trigonal Ti₂V₄CN₅ [#156]
functional: HSE06 hybrid DFT
calculated energy band gap: 0.0 eV

tetragonal Cu₂GaBS₄ [#82]
functional: DFT-LDA
remark: doubtful
conduction-band effective mass: 0.38 m₀

tetragonal HfMo₅Ga₂ [#115]
functional: r2SCAN meta-GGA
calculated density: 10.52 g/cm3
average nearest-neighbor distance: 2.572 Å
a: 5.002 Å
length of lattice vector c: 5.034 Å
average first-shell bond length around the Mo site: 2.618 Å

monoclinic FrCs₂I₃Br₆ [#12]
functional: r2SCAN meta-GGA
static k value: 8

orthorhombic ordered ZnBr₀.₅Cl₁.₅ [#42]
functional: HSE06+D3(BJ)
volume per atom: 25 Å3/atom

cubic MgScCu₄ [#216], uniaxial ε_[111] = +2%, ε⊥ = 0
functional: DFT (PBEsol)
mean density of states in a window of roughly ±0.2 eV centred on EF: 0.535 states/eV per atom
strain-induced change in total energy: 3.693 meV per atom
axial stress under uniaxial loading (tensile positive): 4.034 GPa

monoclinic ordered Sb₂Se₀.₅Te₂.₅ [#12]
functional: HSE06+D3(BJ)
calculated energy band gap: 0.3 eV

tetragonal KAlO₃ [#99]
functional: r²SCAN-L
volume per atom: 14 Å3/atom

tetragonal SrRhGa₆ [#123]
functional: PET-MAD-S 1.6 (machine-learned potential)
incompressibility: 72 GPa

full-Heusler MnCo₂Ge, uniaxial ε_[111] = +1.6%, ε⊥ = 0
functional: OFR2
mean density of states in a window of roughly ±0.2 eV centred on EF: 0.324 states/eV per atom
average Fermi velocity: 5.051 10⁵ m/s
spin polarization near the Fermi level: 96.06 %
maximum spin magnetic moment on a single atom: 3.096 Bohr magnetons
strain-induced change in total energy: 3.074 meV per atom
axial stress under uniaxial loading (tensile positive): 6.240 GPa
experiment: unstrained MnCo2Ge (Fm-3m): ordered moment = 3.25 μB (for Mn, XMCD)

hexagonal KAgF₂ [#194]
functional: PET-MAD-S 1.6 (machine-learned potential)
remark: without LO-TO splitting
highest phonon wavenumber at q = 0 (without LO–TO splitting): 317 cm-1

tetragonal Ir₂CuZn [#99], uniaxial [100] strain of -1.5%
functional: r²SCAN+rVV10
calculated energy band gap: 0.0 eV

HgP2 [Pna21], -0.75% uniaxial strain along [001]
functional: DFT (PBEsol)
lowest ω_opt(Γ) (< 0 if imaginary): 41.69 cm-1
average ε∞: 13.26
orientationally averaged refractive index in the long-wavelength limit: 3.641

trigonal Ga₄Al₂P₅Sb [#156]
functional: GFN1-xTB (tight binding)
incompressibility: 70 GPa

hexagonal AgCuAl₂O₄ [#187], -2.4% isotropic strain within the (0001) plane
functional: r2SCAN meta-GGA
strain-induced change in total energy: 15.36 meV per atom
direction-averaged in-plane stress σip (positive for tension): -10.32 GPa

wolframite-type InVO4 [P2/c]
functional: DFT (PBEsol)
lowest ω_opt(Γ) (< 0 if imaginary): 87.94 cm-1
mean κ_lat (T = 300 K): 4.467 W/m-K
average κL at 300 K (isotopically pure): 4.469 W/m-K

Fe8SbAs3 [I4mm]
functional: SevenNet-l3i5 (machine-learned potential)
remark: doubtful: it relaxed to a cell whose proportions differ from the given one's by over 8%
highest Γ-point phonon frequency of the simulation cell: 254.6 cm-1
mixing energy relative to Fe₂As and Fe₂Sb in the P4/nmm structure: 4.650 meV per atom

monoclinic YScGe₂O₇ [#5], -0.8% isotropic strain within the (001) plane
functional: HSE06 hybrid DFT
longest O bond length in the first coordination shell: 1.756 Å
out-of-plane strain normal to (001): 0.834 %

rhombohedral CsZn₂BO₃Cl₂ [#155], -1.5% isotropic strain within the (0001) plane
functional: DFT (PBEsol)
strain-induced change in total energy: 3.110 meV per atom
direction-averaged in-plane stress σip (positive for tension): -1.453 GPa

chalcopyrite CuBS₂
functional: DFT-LDA
calculated energy band gap: 1.6 eV
experiment: optical gap = 3.61 eV (at an unstated temperature, by diffuse reflectance, on a powder)

hexagonal HfAuZn₄ [#191]
functional: DFT (PBEsol)
elastic constant C33: 206.7 GPa
elastic constant C44: 31.74 GPa
orientationally averaged unscreened plasma frequency: 5.718 eV
unscreened plasma energy in the basal plane: 5.114 eV
ωp ∥ c: 6.767 eV
orientationally averaged ρλ figure of merit: 11.41 10⁻¹⁶ Ω m²

R-phase BiFeO₃, -1% isotropic strain within the (0001) plane
functional: PBEsol0
lowest ω_opt(Γ) (< 0 if imaginary): 85.94 cm-1

Cu3Au-type ScIr₃
functional: DFT-LDA
volume per atom: 14 Å3/atom

tetragonal NaCdPSe₄ [#82]
functional: DFT (PBEsol)
remark: without LO-TO splitting
highest phonon wavenumber at q = 0 (without LO–TO splitting): 426 cm-1

tetragonal WAu₂Ag [#123]
functional: r²SCAN+SOC
mean density of states in a window of roughly ±0.2 eV centred on EF: 0.533 states/eV per atom
average Fermi velocity: 5.030 10⁵ m/s

rhombohedral Ti₃Si₄C₇ [#160], -1% isotropic strain within the (101̄0) plane
functional: DFT (PBEsol)
strain-induced change in total energy: 3.017 meV per atom
direction-averaged in-plane stress σip (positive for tension): -4.294 GPa

orthorhombic ordered Mg₀.₈Zn₀.₂O [#71]
functional: DD-PBE0
calculated smallest valence-to-conduction band gap at the same k-point: 6.539 eV

rhombohedral Ag₃TeSe₃Br [#160]
functional: PET-OMat-S (machine-learned potential)
E_form: -0.2 eV/atom

HfNbSi2C4 [P3m1], -2.25% biaxial strain in the (0001) plane
functional: HSE06 hybrid DFT
mean density of states in a window of roughly ±0.2 eV centred on EF: 0.356 states/eV per atom
strain-induced change in total energy: 15.18 meV per atom
direction-averaged in-plane stress σip (positive for tension): -8.981 GPa

rhombohedral Na₂ZnSnCl₆ [#146]
functional: r²SCANh
calculated energy band gap: 3.8 eV

NbTaB2 [Pmc21]
functional: PET-OMat-S (machine-learned potential)
lowest ω_opt(Γ) (< 0 if imaginary): 155.8 cm-1

MnP-type CoAs
functional: PET-OMat-S (machine-learned potential)
E_form: -0.3 eV/atom
experiment: formation enthalpy = -13.6 kcal/mol, or -0.295 eV/atom (CoP type, 298 K)